{"formula": "BaCaAl8", "sg": "Cmmm", "xc": "DFT (PBE)", "heat of formation [eV atom⁻¹]": -0.21}
{"formula": "MoReS2Te2", "sg": "#44", "case": "(110) slab, thickness t = 15.3 Å", "xc": "rev-vdW-DF2", "remark": "doubtful: it includes the strain energy of another functional's geometry", "surface energy σ [J/m2]": 0.68}
{"formula": "Ga3PAsSb", "sg": "#156", "xc": "HSE06 hybrid DFT", "calculated direct band gap [eV]": 0.454}
{"formula": "AgLiCl2", "sg": "#166", "case": "(10-10) slab, thickness t = 7.5 Å", "xc": "HSE03", "ionization energy [eV]": 7.13}
{"formula": "MgAl2", "sg": "#139", "xc": "r2SCAN meta-GGA", "cell parameter a [Å]": 2.946, "unit-cell parameter c [Å]": 12.32}
{"formula": "TiSi2-type titanium digermanide", "expt.": "volume = 15.97 Å³/atom (diffraction)", "xc": "DFT (PBE)", "mean atomic volume [Å^3/atom]": 16.3}
{"formula": "Si3GeN4O2", "sg": "#1", "xc": "WC", "remark": "doubtful: it includes the strain energy of another functional's geometry", "energy of mixing ΔE_mix (reference states: Ge2N2O and Si2N2O, both in space group Cmc21) [meV/atom]": 1.535}
{"formula": "InGaSe2", "case": "two-dimensional structure", "xc": "rev-vdW-DF2", "heat of formation [eV atom⁻¹]": -0.47}